Simulation summary

Compound & Space group & Theory & Remark & Result & expt. \\
\hline
β-Ga2O3 & C2/m, #12 & revPBE+D3 & of the electrons alone, at long wavelengths & index of refraction 2.04; linear birefringence 0.0291 & refractive index 1.9 (β, approximate, near infrared) \\
In2Te3 & Imm2 & DFT (LDA) & - & atomic volume 34 Å³ per atom & In2Te3 (F-43m): volume 35.18 Å³/atom (diffraction) \\
Pt2B & P63/mmc, #194 & hybrid DFT (HSE06) & - & lattice parameter a 2.902 Å; length of lattice vector c 10.387 Å & - \\
trippkeite (CuAs2O4) & - & DFT (PBE) & the highest polar mode's & TO(Γ) frequency 707 cm^-1 & - \\
BaIn2O4 & P21/c, #14 & r²SCAN+D3 & - & E_form -2.2 eV atom⁻¹ & - \\
half-Heusler ErPdBi & - & BEEF-vdW & - & atomic volume 25 Å³ per atom & - \\
B2 CoAl & Pm-3m, #221 & rev-vdW-DF2 & - & lattice parameter a 2.837 Å & a = 2.863 Å (B2) \\
matlockite-type BaClF & - & PBE+D3 & - & lattice parameter a 4.385 Å; length of lattice vector c 7.255 Å & a = 4.394, c = 7.225 Å (diffraction) \\
zinc-blende GaAs & F-43m & vdW-DF-cx & - & TO(Γ) frequency 261 cm^-1 & zone-centre TO phonon 269 cm⁻¹ (300 K, Raman) \\
NdGaO3 & Pnma, #62 & B3LYP & 4f levels left out & theoretical band gap 5.5 eV & band gap 3.8 eV (single crystal) \\
sillenite-type Bi12SiO20 & - & rev-vdW-DF2 & - & compression modulus 61 GPa & bulk modulus 63 GPa (powder, synchrotron X-ray diffraction under pressure) \\
α-Sn & - & revPBE & - & lattice parameter a 6.710 Å & a = 6.489 Å (α (gray tin, diamond cubic), 298 K) \\
LiI & Fm-3m, #225 & DFT (r2SCAN) & - & lattice parameter a 6.019 Å & a = 6.06 Å (rock salt, X-ray diffraction) \\
potassium blue bronze (K3Mo10O30) & - & r²SCAN+rVV10 & - & longitudinal wave velocity vl 5.08 km/s; shear sound velocity 3.03 km/s; TD 385 K & K0.30MoO3 (alloy, C2/m): Debye temperature 320 K (calorimetric, low-temperature specific heat) \\
GaCl3 & C2/m, #12 & r²SCAN-L & - & lattice parameter a 12.156 Å; cell length b 6.836 Å; length of lattice vector c 7.089 Å; unit cell parameter beta 126.12 ° & - \\
hausmannite (Mn3O4) & - & LAK & - & atomic volume 12 Å³ per atom & volume 11.22 Å³/atom (diffraction) \\
ordered Ba0.5Sr0.5TiO3 & Fm-3m, #225 & PBE+D3 & - & E_form -3.2 eV atom⁻¹ & - \\
rhombohedral V2O3 & - & DFT (PBE) & - & atomic volume 10 Å³ per atom & volume 9.91 Å³/atom (diffraction) \\
Ti4Ni2O & Fd-3m, #227 & rev-vdW-DF2 & - & net magnetization 0.1 μB per atom & - \\
Si & - & B3LYP & - & TO(Γ) frequency 518 cm^-1; ωLO(Γ) 518 cm^-1 & zone-centre TO phonon 520 cm⁻¹ (bulk, zero pressure, Raman), zone-centre LO phonon 520 cm⁻¹ (diamond, degenerate with TO, Raman) \\
α-Sr & - & HSEsol & - & atomic volume 55 Å³ per atom & volume 56.32 Å³/atom (diffraction) \\
Ni3TeO6 & R3 & r²SCAN+D4 & - & site-resolved spin magnetic moment of Ni 1.63 Bohr magnetons & ordered moment 2.03 μB (for Ni, neutron powder diffraction) \\
cubic ZrC & - & HSEsol & - & elastic stiffness constant C33 521 GPa; elastic stiffness constant C44 176 GPa; elastic stiffness constant C66 176 GPa & C44 159.3 GPa (cubic, single crystal, 298 K) \\
orpiment (As2S3) & - & DFT (PBE) & it relaxed far from the starting structure & atomic volume 29 Å³ per atom & volume 23.14 Å³/atom (diffraction) \\
tetragonal Na3PS4 & P-421c, #114 & DFT (r2SCAN) & without LO-TO splitting & highest Γ-point phonon frequency 560 cm^-1 & highest zone-centre phonon 570 cm⁻¹ (powder, 100 K, Raman) \\
B11 TiAg & P4/nmm, #129 & LAK & - & E_form 0.0 eV atom⁻¹ & formation enthalpy -3.199 kJ/mol (powder, direct synthesis calorimetry) \\
chalcopyrite AgAlTe2 & - & r²SCAN+rVV10 & - & atomic volume 30 Å³ per atom & volume 29.31 Å³/atom (diffraction) \\
orthorhombic WTe2 & - & r²SCAN+rVV10 & - & site-resolved spin magnetic moment of W 0.00 Bohr magnetons & - \\
W5B21 & P63/m, #176 & r²SCAN+rVV10 & - & atomization energy per atom 6.93 eV atom⁻¹ & - \\
Tl2O3 & Ia-3, #206 & DFT (r2SCAN) & - & theoretical band gap 0.0 eV & band gap 1.4 eV \\
skutterudite PrRu4P12 & - & rVV10 & - & elastic stiffness constant C33 274 GPa; elastic stiffness constant C44 98.1 GPa; elastic stiffness constant C66 98.1 GPa & - \\
MoPt2-type VPt2 & - & revPBE+D3 & - & site-resolved spin magnetic moment of V 0.00 Bohr magnetons & - \\